Mg3NF3 (Pm-3m): calculated and measured properties

Lattice constant a: measured: 4.216 Å (diffraction) | calculated: GGA-PBEsol 4.215 Å; r²SCAN 4.193 Å
Volume: measured: 10.71 Å³/atom (diffraction) | calculated: GGA-PBEsol 10.66 Å³/atom; DFT-LDA 10.26 Å³/atom; HSE 10.67 Å³/atom; r2SCAN+rVV10 10.54 Å³/atom; optPBE-vdW 10.94 Å³/atom; GGA-PBE 11.06 Å³/atom; PET-MAD-S 1.6 (machine-learned potential) 10.64 Å³/atom; r²SCAN 10.63 Å³/atom; PET-OMAD-S (machine-learned potential) 10.72 Å³/atom
Density: measured: 3.18 g/cm³ (cubic, X-ray density, powder X-ray diffraction) | calculated: GGA-PBE 3.09 g/cm³; GGA-PBEsol 3.185 g/cm³; r2SCAN+rVV10 3.24 g/cm³; HSE 3.2 g/cm³; r²SCAN 3.21 g/cm³